When zinc blende aluminum phosphide (F-43m, No. 216) (on the r2SCAN structure) is calculated with DD-r2SCANH, the theoretical least direct gap is 4.61 eV. In the lab, it shows a smallest direct gap of 3.62 eV (zincblende, 298 K).

We ran rVV10 on tetragonal Sr2CdGe2OS6 (P-42_1m, No. 113) and found that its lattice constant a is 9.723 Å and its lattice constant c is 6.255 Å. In the lab, it shows a = 9.592 Å (tetragonal).

We ran r2SCAN+rVV10 on B2 HfRu and found that its formation energy is -0.87 eV per atom. Experiment gives it a formation enthalpy of -183.6 kJ/mol (calorimetry).

When Tl2SnS3 (C2/m) is calculated with DFT (LDA), the lattice constant a is 22.200 Å, the lattice constant b is 3.804 Å, the lattice constant c is 7.185 Å and the cell angle β is 92.68 degrees.

When Cr2N (P-31m) is calculated with PBE+D3, the volume is 9.5 Å³ per atom. Experiment gives Cr2N (P-31m) a volume of 9.97 Å³/atom (diffraction).

When galenobismutite (PbBi2S4) is calculated with SCAN (remark: it relaxed far from the starting structure), the volume is 26.0 Å³ per atom. Experimentally, it has a volume of 25.19 Å³/atom (diffraction).

When Ag3VO4 (C2/c) is calculated with DFT-PBEsol, the lattice constant a is 9.890 Å, the lattice constant b is 5.002 Å, the lattice constant c is 10.030 Å and the cell angle β is 115.38 degrees. Experiment gives it a = 10.176, b = 4.978, c = 10.214 Å (single crystal, 100 K, single-crystal X-ray diffraction, on the paper's own axes).

We ran vdW-DF-cx on cubic LuIr2 (Fd-3m, No. 227) and found that its formation energy is -0.78 eV per atom.